Simulation summary

## purple plague (gold dialuminide), +2% biaxial strain in the (001) plane
WC results
DOS within ~0.2 eV of E_F: 0.304 states/eV per atom
average v_F: 10.57 10⁵ m/s

## RuWN (space group P4/nmm)
PW91 results
DOS within ~0.2 eV of E_F: 0.713 states/eV per atom

## WMoC (space group I-4m2)
DFT (PBE) results
DOS within ~0.2 eV of E_F: 0.427 states/eV per atom

## cubic Laves phase LuAl2 (space group Fd-3m)
r2SCAN meta-GGA results
DOS within ~0.2 eV of E_F: 0.533 states/eV per atom
directionally averaged bare plasma frequency: 4.309 eV
directionally averaged resistivity–mean free path product: 14.32 10⁻¹⁶ Ω m²

## columbium, at 4 GPa
r2SCAN meta-GGA results
DOS within ~0.2 eV of E_F: 1.447 states/eV per atom
average v_F: 5.889 10⁵ m/s

## C16 Al2Cu, at 6 GPa
DFT (PBEsol) results
DOS within ~0.2 eV of E_F: 0.325 states/eV per atom
Voigt–Reuss–Hill shear modulus: 50.49 GPa
Hill Young's modulus E_H: 134.6 GPa
C11: 215.8 GPa
C12: 103.8 GPa
C13: 84.61 GPa
experiment: Al2Cu (I4/mcm) at ambient pressure: shear modulus 41.4 GPa (4.2 K, ultrasonic pulse-echo); Al2Cu (body-centred tetragonal, I4/mcm) at ambient pressure: Young's modulus 105 GPa

## AuCu3-type YIn3, at 4 GPa
r2SCAN meta-GGA results
DOS within ~0.2 eV of E_F: 0.424 states/eV per atom

## CaGa (space group Cmcm)
r2SCAN meta-GGA results
DOS within ~0.2 eV of E_F: 0.525 states/eV per atom
average v_F: 5.209 10⁵ m/s
directionally averaged bare plasma frequency: 4.128 eV
directionally averaged resistivity–mean free path product: 17.38 10⁻¹⁶ Ω m²

## Pd (space group Fm-3m), +3.38% shear strain between [110] and [001]
DFT (PBE) results
DOS within ~0.2 eV of E_F: 2.068 states/eV per atom
average v_F: 2.982 10⁵ m/s
directionally averaged bare plasma frequency: 7.500 eV
directionally averaged resistivity–mean free path product: 4.114 10⁻¹⁶ Ω m²
experiment: unstrained Pd (Fm-3m): plasma energy 6.5 eV (crystalline, Drude fit)

## BeCu2S2 (space group I4/mmm)
r2SCAN meta-GGA results
DOS within ~0.2 eV of E_F: 0.242 states/eV per atom

## Nb2CAs MAX phase (space group P63/mmc)
DFT (PBE) results
DOS within ~0.2 eV of E_F: 0.372 states/eV per atom

## Ta (space group Im-3m)
DFT (PBE) results
DOS within ~0.2 eV of E_F: 1.351 states/eV per atom
average v_F: 5.874 10⁵ m/s
directionally averaged bare plasma frequency: 8.708 eV
directionally averaged resistivity–mean free path product: 4.285 10⁻¹⁶ Ω m²
experiment: plasma energy 6.2 eV

## NbIr3 (space group Pm-3m)
DFT-LDA results
DOS within ~0.2 eV of E_F: 0.390 states/eV per atom
average v_F: 6.249 10⁵ m/s
Voigt–Reuss–Hill shear modulus: 230.2 GPa
Hill Young's modulus E_H: 570.6 GPa
C11: 595.8 GPa
C12: 249.1 GPa

## CaF2-type nickel disilicide, -2.25% uniaxial strain along [001], other dimensions held
r2SCAN meta-GGA results
DOS within ~0.2 eV of E_F: 0.265 states/eV per atom
average v_F: 6.527 10⁵ m/s
directionally averaged bare plasma frequency: 5.297 eV
unscreened plasma energy in the basal plane: 5.380 eV
c-axis Drude plasma frequency: 5.128 eV
directionally averaged resistivity–mean free path product: 14.12 10⁻¹⁶ Ω m²
experiment: unstrained NiSi2 (Fm-3m): plasma energy 4.6 eV (Drude fit to optical constants); unstrained NiSi2 (Fm-3m): plasma energy 4.6 eV

## SnCu2Sb (space group P-6m2)
DFT (PBE) results
DOS within ~0.2 eV of E_F: 0.403 states/eV per atom
average v_F: 8.149 10⁵ m/s

## Hf2NbCN2 (space group P3m1), on the lattice of Hf2ZrCN2
r2SCAN meta-GGA results
DOS within ~0.2 eV of E_F: 0.296 states/eV per atom
directionally averaged bare plasma frequency: 6.211 eV
unscreened plasma energy in the basal plane: 6.848 eV
c-axis Drude plasma frequency: 4.684 eV
directionally averaged resistivity–mean free path product: 10.01 10⁻¹⁶ Ω m²
resistivity–mean free path product in the basal plane: 8.251 10⁻¹⁶ Ω m²

## TiTaSi2 (space group P4/mmm)
RPBE results
DOS within ~0.2 eV of E_F: 0.577 states/eV per atom
average v_F: 4.212 10⁵ m/s

## bcc rhenium
r2SCAN meta-GGA results
DOS within ~0.2 eV of E_F: 0.913 states/eV per atom
average v_F: 8.260 10⁵ m/s
directionally averaged bare plasma frequency: 11.14 eV
directionally averaged resistivity–mean free path product: 3.655 10⁻¹⁶ Ω m²
energy with respect to the hexagonal close-packed structure: 268.3 meV/atom

## YSi2 (space group P6/mmm), on the lattice of YGa2
DFT (PBE) results
DOS within ~0.2 eV of E_F: 0.622 states/eV per atom
average v_F: 6.735 10⁵ m/s

## CsCl-type IrAl
BLYP results
remark: doubtful
DOS within ~0.2 eV of E_F: 0.342 states/eV per atom

## L12 Pt3In
DFT (PBEsol) results
DOS within ~0.2 eV of E_F: 0.750 states/eV per atom
average v_F: 3.922 10⁵ m/s
directionally averaged bare plasma frequency: 4.954 eV
directionally averaged resistivity–mean free path product: 9.370 10⁻¹⁶ Ω m²

## C49 titanium disilicide
LDA (VWN) results
DOS within ~0.2 eV of E_F: 0.265 states/eV per atom

## CuZnP (space group F-43m)
DFT-LDA results
DOS within ~0.2 eV of E_F: 0.072 states/eV per atom

## AlB2-type molybdenum diboride
DFT (PBEsol) results
DOS within ~0.2 eV of E_F: 0.484 states/eV per atom
average v_F: 6.572 10⁵ m/s
Voigt–Reuss–Hill shear modulus: 176.1 GPa
Hill Young's modulus E_H: 446.6 GPa
C11: 620.3 GPa
C12: 143.4 GPa
experiment: MoB2 (phase not stated): Young's modulus 569 GPa